Calculated properties

HgRuP2 (R3m), at 6 GPa / r2SCAN / average DOS within approximately ±0.2 eV of the Fermi level: 0.702 states/eV per atom / average v$_F$: 4.198 10⁵ m/s
YRe$_2$SiC (Cmcm), +1.5% uniaxial strain along [001] / revTPSS / average DOS within approximately ±0.2 eV of the Fermi level: 0.472 states/eV per atom
Ga2AlSb3 (C2/m) / r2SCAN / average DOS within approximately ±0.2 eV of the Fermi level: 0.331 states/eV per atom
Sr$_2$TiNbO$_6$ (P4/mmm), +1.6% uniaxial strain along [110] / LAK / average DOS within approximately ±0.2 eV of the Fermi level: 0.207 states/eV per atom
CuIn$_3$ (P6$_3$/mmc) / optB88-vdW / average DOS within approximately ±0.2 eV of the Fermi level: 0.373 states/eV per atom
Li2PbNP (P4/mmm), on the lattice of Li2PbNAs / RPBE / average DOS within approximately ±0.2 eV of the Fermi level: 0.668 states/eV per atom / G$_{VRH}$: 25.80 GPa / Young's modulus E in the Hill approximation: 64.70 GPa / elastic tensor component C$_{11}$: 87.88 GPa / elastic tensor component C$_{12}$: 20.81 GPa / elastic tensor component C$_{13}$: 19.92 GPa
RuNiAl2 (Cmmm), +3% uniaxial strain along [100] / r2SCAN / average DOS within approximately ±0.2 eV of the Fermi level: 0.227 states/eV per atom
rock-salt LuS, -3% biaxial strain in the (110) plane / rSCAN (remark: doubtful: the k-mesh, or the interpolation on it, may be too coarse) / average DOS within approximately ±0.2 eV of the Fermi level: 0.372 states/eV per atom / average v$_F$: 9.980 10⁵ m/s
VSnSe$_4$ (P$\bar{3}$m1), -3.6% biaxial strain in the (0001) plane / LDA (VWN) (remark: doubtful: the average over energy may be far from the value at the Fermi level itself, and can even change the other way) / average DOS within approximately ±0.2 eV of the Fermi level: 0.412 states/eV per atom
Co$_2$NiSi$_6$ (Immm), +1% uniaxial strain along [001] / PBEsol / average DOS within approximately ±0.2 eV of the Fermi level: 0.236 states/eV per atom / elastic strain energy: 0.907 meV atom⁻¹ / σ$_{uniaxial}$ (tensile > 0): 2.317 GPa
CrAl$_3$ (Pm$\bar{3}$m) / PBEsol / average DOS within approximately ±0.2 eV of the Fermi level: 0.381 states/eV per atom / average v$_F$: 5.572 10⁵ m/s / degree of spin polarisation around E$_F$: -3.27 % / highest spin moment of any atom: 2.439 μB
ZrTiSiGe (Pmm2), +1.5% uniaxial strain along [100] / WC / average DOS within approximately ±0.2 eV of the Fermi level: 0.531 states/eV per atom / average v$_F$: 3.596 10⁵ m/s
WC-type NbN (P-6m2), -0.75% biaxial strain in the (11-20) plane / revPBE+SOC / average DOS within approximately ±0.2 eV of the Fermi level: 0.114 states/eV per atom
TaWTe4 (P-6m2), +1.5% shear strain between [1-100] and [0001] / LDA / average DOS within approximately ±0.2 eV of the Fermi level: 0.532 states/eV per atom
InGaO$_2$ (Cmmm) / PBE / average DOS within approximately ±0.2 eV of the Fermi level: 0.054 states/eV per atom
PtNiSi (F$\bar{4}$3m), at 5 GPa / rSCAN / average DOS within approximately ±0.2 eV of the Fermi level: 0.551 states/eV per atom / average v$_F$: 7.349 10⁵ m/s
NiBi2 (P31m), on the lattice of PtBi2 / PBEsol (remark: doubtful) / average DOS within approximately ±0.2 eV of the Fermi level: 0.545 states/eV per atom
Mg$_2$GeCuO$_4$ (R3m) / PBE / average DOS within approximately ±0.2 eV of the Fermi level: 0.431 states/eV per atom
TaN (F-43m), on the lattice of HfN / optB88-vdW / average DOS within approximately ±0.2 eV of the Fermi level: 0.721 states/eV per atom / average v$_F$: 3.570 10⁵ m/s
B2 MgAg (Pm-3m), at 2 GPa / PBEsol / average DOS within approximately ±0.2 eV of the Fermi level: 0.270 states/eV per atom / average v$_F$: 13.32 10⁵ m/s / temperature of fusion (T$_{fus}$): 1228 K [measured: MgAg (Pm-3m) at ambient pressure: melting point = 1093 K]
MnFeNi (P3m1) / PBE / average DOS within approximately ±0.2 eV of the Fermi level: 1.328 states/eV per atom / average v$_F$: 2.704 10⁵ m/s
Li2RuAl (F-43m) / PBE / average DOS within approximately ±0.2 eV of the Fermi level: 0.395 states/eV per atom / average v$_F$: 5.555 10⁵ m/s
B27 TiSi / optB88-vdW / average DOS within approximately ±0.2 eV of the Fermi level: 0.320 states/eV per atom
MoZr$_2$N$_3$ (P$\bar{3}$m1), on the lattice of HfZr2N3 / optB88-vdW / average DOS within approximately ±0.2 eV of the Fermi level: 0.539 states/eV per atom
MoAg (Cmmm), -1.2% uniaxial strain along [100] / r2SCAN / average DOS within approximately ±0.2 eV of the Fermi level: 0.636 states/eV per atom / average v$_F$: 6.099 10⁵ m/s
Sn3Si5 (Cm), on the lattice of Ge3Si5 / LDA (remark: doubtful) / average DOS within approximately ±0.2 eV of the Fermi level: 0.038 states/eV per atom
Cu3Au-type TiPt$_3$, +1.2% biaxial strain in the (001) plane / MS2 / average DOS within approximately ±0.2 eV of the Fermi level: 0.335 states/eV per atom / average v$_F$: 2.949 10⁵ m/s
HgAlO2 (R-3m) / PBEsol / average DOS within approximately ±0.2 eV of the Fermi level: 0.379 states/eV per atom / average v$_F$: 3.623 10⁵ m/s
Tl$_2$CrMnCl$_6$ (P4/mmm), -3% uniaxial strain along [100] / PBE / average DOS within approximately ±0.2 eV of the Fermi level: 0.100 states/eV per atom / degree of spin polarisation around E$_F$: 91.86 % / highest spin moment of any atom: 4.333 μB / elastic strain energy: 4.497 meV atom⁻¹ / σ$_{uniaxial}$ (tensile > 0): -1.801 GPa
Au$_2$PbHfO$_4$ (P$\bar{3}$m1), on the lattice of Ag2PbHfO4 / RPBE (remark: doubtful) / average DOS within approximately ±0.2 eV of the Fermi level: 0.182 states/eV per atom
Si5CGe4 (R3m), +3% uniaxial strain along [1-100] / GFN1-xTB (tight binding) / average DOS within approximately ±0.2 eV of the Fermi level: 0.049 states/eV per atom
Au4NBr (I-4m2) / r2SCAN / average DOS within approximately ±0.2 eV of the Fermi level: 0.153 states/eV per atom